We ran LAK on wurtzite InN [P63mc] and found that its formation energy per atom is -0.15 eV per atom. Measurements on InN (P63mc) find a formation enthalpy of -4.8 kcal/mol (298 K).
We ran rev-vdW-DF2 on L12 LaPd3 [Pm-3m, #221] and found that its length of lattice vector a is 4.194 Å. Measurements on LaPd3 (Pm-3m) find a = 4.233 Å (ordered Cu3Au type).
We ran vdW-DF3-opt2 on γ-Ni and found that its magnetic moment is 0.64 μ_B/atom. In the lab, it shows a saturation moment per atom of 0.62 μB (ground state).
When B2 TlCl is calculated with B3LYP, the calculated bandgap is 3.59 eV. When it is measured, the band gap is 3.2 eV (cubic).
When Ba1 F3 Li1 [Pm-3m, #221] is calculated with r2SCAN+rVV10, the average volume per atom is 12.4 Å3/atom.
When Cd2 O7 Re2 [Fd-3m, #227] is calculated with r2SCANh, the calculated bandgap is 0.00 eV. Experimentally, Cd2 O7 Re2 (Fd-3m) has a band gap of 0 eV (pyrochlore, a metal, no gap).
We ran revPBE on ThOS [P4/nmm] and found that its average volume per atom is 18.2 Å3/atom. As measured, it has a volume of 17.66 Å³/atom (diffraction).
When Br2 Ti1 [P-3m1, #164] is calculated with rVV10, the average volume per atom is 25.4 Å3/atom.
When eta-AuSn4 [Ccce, #68] is calculated with DFT (PBEsol), the average volume per atom is 24.9 Å3/atom. Experimentally, AuSn4 (Aea2) has a volume of 24.84 Å³/atom (diffraction).
We ran DFT-LDA on cubic BaZrO3 [Pm-3m, #221] (remark: of the electrons alone, at long wavelengths) and found that its index of refraction is 2.22 and its refractive index anisotropy (Δn) is 0.000.
We ran G₀W₀@r2SCAN on wurtzite MgTe [P6_3mc, #186] (geometry optimized at the r²SCAN+rVV10 level) and found that its calculated bandgap is 4.12 eV. In experiments on MgTe (P63mc), the band gap is 3.49 eV (β, wurtzite, direct).
We ran vdW-DF-cx on Ba2 Cl2 Cu3 O4 [I4/mmm, #139] and found that its formation energy per atom is -1.63 eV per atom.
We ran LAK on C-type Gd2O3 and found that its magnetic moment is 0.00 μ_B/atom.
We ran revPBE+D3 on Fe4 O5 [Cmcm, #63] (remark: D3 may have made this false) and found that its average volume per atom is 10.0 Å3/atom. In experiments on it, the volume is 9.94 Å³/atom (diffraction).
We ran MS2 on C14 TiMn2 and found that its formation energy per atom is -0.21 eV per atom. When it is measured, the formation enthalpy is -87 kJ/mol (give or take 0.023, at 298 K, by drop calorimetry).
We ran revPBE+D3 on magnetite (Fe3O4) [Fd-3m] (remark: D3 may have made this false) and found that its average volume per atom is 10.4 Å3/atom. When Fe3O4 (Fd-3m) is measured, the volume is 10.56 Å³/atom (diffraction).
When β-SeCl4 is calculated with DFT (PBEsol), the average volume per atom is 30.2 Å3/atom. In the lab, SeCl4 (C2/c) shows a volume of 27.18 Å³/atom (diffraction).
We ran vdW-DF-cx on Cl1 O1 Ti1 [Pmmn, #59] and found that its formation energy per atom is -2.48 eV per atom. When it is measured, the formation enthalpy is -761.5 kJ/mol, or -2.631 eV/atom (FeOCl type, 298 K).
When cubic perovskite CsCaCl3 [Pm-3m] is calculated with r2SCAN meta-GGA, the cohesive energy E_coh is 3.95 eV per atom.
When Tm2S3 [Ia-3] is calculated with PBE+D3, the length of lattice vector a is 12.409 Å. When Tm2S3 (Ia-3) is measured, a = 12.489 Å (diffraction).
When PrH2 [Fm-3m] is calculated with BEEF-vdW, the formation energy per atom is -0.57 eV per atom. Experimentally, it has a formation enthalpy of -200 kJ/mol, or -0.691 eV/atom (single crystal, 298 K).
We ran DFT (PBEsol) on pyrite-type RuSe2 and found that its average volume per atom is 17.3 Å3/atom. In experiments on it, the volume is 17.41 Å³/atom (diffraction).
We ran LAK on pseudo-hollandite TlCr5Se8 and found that its length of lattice vector a is 19.282 Å, its cell parameter along the b axis is 3.731 Å, its c is 9.267 Å and its lattice angle β is 105.42 degrees. As measured, TlCr5Se8 (C2/m) has a = 18.699, b = 3.594, c = 8.942 Å (diffraction, on the paper's own axes).
When LaVO4 [P21/c] is calculated with HSEsol, the formation energy per atom is -3.19 eV per atom.
When NdPO4 [P21/c] is calculated with DFT-LDA, the C33 is 229 GPa, the C44 is 60.3 GPa and the C66 is 55.6 GPa.
We ran DD-r2SCANH with spin-orbit coupling on cubic CsSnCl3 (geometry optimized at the r²SCAN+rVV10 level) and found that its calculated minimum vertical gap between the valence and conduction bands is 1.14 eV. Experiment gives it a band gap of 2.83 eV (cubic perovskite, powder, 300 K, UV-visible diffuse reflectance).
When Pb5Ge3O11 [P3] is calculated with DFT (PBEsol), the length of lattice vector a is 10.247 Å and the c is 10.693 Å. Experimentally, it has a = 10.229, c = 10.663 Å (298 K, diffraction).
When Si2 Zr1 [Cmcm, #63] is calculated with vdW-DF2, the length of lattice vector a is 3.775 Å, the cell parameter along the b axis is 15.393 Å and the c is 3.733 Å. In the lab, Si2 Zr1 (Cmcm) shows a = 3.698, b = 14.761, c = 3.665 Å (X-ray powder diffraction, on the paper's own axes).
We ran r2SCANh on baryte (BaSO4) and found that its length of lattice vector a is 8.886 Å, its cell parameter along the b axis is 5.450 Å and its c is 7.162 Å. Experiment gives it a = 8.872, b = 5.452, c = 7.149 Å (powder XRD at ambient conditions, on the paper's own axes).
We ran HSE06 hybrid DFT on Ag2 Ge1 S3 [Cmc2_1, #36] and found that its average volume per atom is 22.7 Å3/atom. Experiment gives it a volume of 22.06 Å³/atom (diffraction).
When hexagonal perovskite Ba5Ta4O15 is calculated with HSE06, corrected for spin-orbit coupling, the calculated minimum vertical gap between the valence and conduction bands is 4.56 eV.
We ran HSE06+D3 on C [Fd-3m, #227] and found that its zone-centre transverse optical phonon frequency is 1386 cm^-1 and its wavenumber of the LO mode at the zone centre is 1386 cm^-1. In experiments on it, the zone-centre TO phonon is 39.9 THz (diamond, degenerate LO-TO mode) and the zone-centre LO phonon is 39.9 THz (diamond, 300 K, degenerate TO/LO mode, Raman spectroscopy).